With revTPSS, we obtain for AlNb₄C₃ MAX phase an effective isotropic shear modulus μ of 155 GPa, an orientation-averaged Young's modulus of 378 GPa, an aggregate Poisson's ratio of 0.222, an elastic tensor component C11 of 441 GPa, an elastic tensor component C12 of 129 GPa and an elastic tensor component C13 of 137 GPa. Measurements on it find a shear modulus of 127 GPa, a Young's modulus of 306 GPa and a Poisson's ratio of 0.2 (413 MAX phase).